| Compound | Space group | Case | Functional | Remark | Result | lab value |
|---|---|---|---|---|---|---|
| trigonal Hg₂Zn₄S₃Se₃ | #156 | - | DD-r²SCANH | - | calculated lowest direct bandgap 1.745 eV | - |
| triclinic MgZnSi₂Sb₃P | #1 | ε_[001] = +1.6%, uniaxial | revTPSS | - | calculated lowest direct bandgap 0.794 eV | - |
| trigonal Sc₂H₂IBr₃ | #156 | - | HISS | - | calculated lowest direct bandgap 3.430 eV | - |
| rhombohedral InGeS | #166 | - | HSE06 hybrid DFT | - | calculated lowest direct bandgap 1.045 eV | - |
| Cs2ScAlTe4 | C2 | +1% biaxial strain in the (001) plane | r2SCAN meta-GGA | - | calculated lowest direct bandgap 2.309 eV | - |
| rhombohedral Ca₃LaY₃O₉ | #146 | - | HISS+SOC | - | calculated lowest direct bandgap 6.269 eV | - |
| cubic ZrPdSn | #216 | (111) plane strained biaxially by -1% | GW (G0W0 from PBEsol) | - | calculated lowest direct bandgap 1.486 eV | - |
| orthorhombic TiSi₃C₄ | #38 | ε_[010] = +2.25%, uniaxial | WC | - | calculated lowest direct bandgap 1.524 eV | - |
| AlB2N2P | I-4m2 | -3% uniaxial strain along [110] | sX-LDA | - | calculated lowest direct bandgap 1.812 eV | - |
| InAlSe2 | C2/c | - | r2SCAN meta-GGA | - | calculated lowest direct bandgap 1.083 eV | - |
| orthorhombic InGaB₂N₄ | #38 | ε_[010] = +3.6%, uniaxial | DD-RSH-CAM | - | calculated lowest direct bandgap 3.406 eV | - |
| orthorhombic GaAl₂BP₄ | #25 | external pressure of 3 GPa | HSE06 hybrid DFT | - | calculated lowest direct bandgap 1.605 eV | - |
| chlorargyrite (AgCl) | - | - | GFN1-xTB (tight binding) | - | calculated lowest direct bandgap 3.131 eV | smallest direct gap = 5.1 eV (roughly, at an unstated temperature, from the absorption edge) |
| sinoite (Si₂N₂O) | - | ε_[001] = -0.5%, uniaxial | AK13 | - | calculated lowest direct bandgap 7.016 eV | - |
| AlN | F-43m | - | HSEsol | - | calculated lowest direct bandgap 5.657 eV | AlN (F-43m): smallest direct gap = 5.93 eV (film, spectroscopic ellipsometry) |
| monoclinic Mo₃S₂SeTe₃ | #8 | - | B3PW91 | - | calculated lowest direct bandgap 2.178 eV | - |
| Ag2In2TeSe3 | C2 | - | HSE06 hybrid DFT | - | calculated lowest direct bandgap 0.940 eV; directional harmonic mean hole mass ⟨1/mh*⟩⁻¹ 0.241 m_0 | - |
| monoclinic LiCdInSe₃ | #8 | (001) plane strained biaxially by -1.2% | HSE06 hybrid DFT | - | calculated lowest direct bandgap 2.045 eV | - |
| InAl3As4 | I-42m | - | M08-HX | - | calculated lowest direct bandgap 3.980 eV | - |
| hexagonal SiSn | #187 | - | WC | doubtful: the gap is so narrow that the bands may be crossed or inverted | calculated lowest direct bandgap 0.082 eV | - |
| hexagonal Mg₃ZnO₄ | #187 | (0001) plane strained biaxially by +1.5% | DSH | - | calculated lowest direct bandgap 6.010 eV | - |
| monoclinic N | #15 | uniaxial ε_[001] = +2%, ε⊥ = 0 | r²SCAN+D3(BJ) | - | calculated lowest direct bandgap 7.917 eV | N2 (Pa-3): optical gap = 8.5 eV (film, 6 K, VUV absorption) |
| Y2SSe2 | R-3m | - | DD-RSH-CAM | - | calculated lowest direct bandgap 3.357 eV | - |
| BeZn4S4Te | R3m | -3.6% uniaxial strain along [11-20], other dimensions held | HSE06 hybrid DFT | - | calculated lowest direct bandgap 0.945 eV; strain energy Es 9.982 meV per atom; uniaxial stress (+ tensile, − compressive) -4.493 GPa | - |